NaAgSe in P4/nmm, +0.75% biaxial strain in the (001) plane | LDA | volume per atom: 20 Å³/atom
Ga2LiPt in Fm-3m | PBE | volume per atom: 15 Å³/atom [experiment: volume = 13.87 Å³/atom (diffraction)]
B20 GeMn | PBEsol | volume per atom: 13 Å³/atom
GeS in P63/mmc | HSE03 | theoretical bandgap energy: 0.0 eV [experiment: GeS (phase not stated): band gap = 1.65 eV (indirect, bulk)]
stannite-type Cu2HgSiTe4, -1.2% isotropic strain within the (001) plane | PBEsol | ΔE vs. the undeformed cell: 1.621 meV atom⁻¹ | average in-plane normal stress (+ tensile, − compressive): -0.767 GPa
Ge4SnTe5 in Cm, -1.2% strain applied along the [100] axis | LDA | ΔE vs. the undeformed cell: 0.603 meV atom⁻¹ | tension-positive uniaxial stress: -0.562 GPa
Al2Mg in Fd-3m, +1.5% biaxial strain parallel to (001), zero out-of-plane strain | MEAM (force field) | ΔE vs. the undeformed cell: 3.524 meV atom⁻¹ | average in-plane normal stress (+ tensile, − compressive): 1.914 GPa
titanite (CaO5SiTi) in C2/c, +3% isotropic strain within the (100) plane | rigid-ion Morse (force field) | ΔE vs. the undeformed cell: 19.55 meV atom⁻¹ | average in-plane normal stress (+ tensile, − compressive): 8.376 GPa
C4GeSi3Sn2 in R3m | PBEsol | electronic density of states near the Fermi level (within about 0.2 eV): 0.106 states/eV per atom
BrCu-V | HSE06 | theoretical minimum direct band gap: 1.768 eV [experiment: BrCu (zincblende, F-43m): band gap = 3.07 eV (4 K, two-photon absorption)]
Br6PbTi in R3 | PBE+D3(BJ) | E_form: -1.3 eV/atom
MoSe4W, 2D form, fixed WMoS4 cell | PBE | valence band maximum below the vacuum level: 5.1 eV
FeCo2Pd in P4/mmm | LDA | volume per atom: 11 Å³/atom
TaHfN2 in P4/mmm | PBE | ⟨vF⟩: 9.947 10⁵ m/s
AlCu6Ga in Pmm2 | r2SCAN+D3(BJ) | electronic density of states near the Fermi level (within about 0.2 eV): 0.296 states/eV per atom
Ge2SbScTe2 in P4mm, +0.5% isotropic strain within the (001) plane | PBEsol | ΔE vs. the undeformed cell: 0.412 meV atom⁻¹ | average in-plane normal stress (+ tensile, − compressive): 0.602 GPa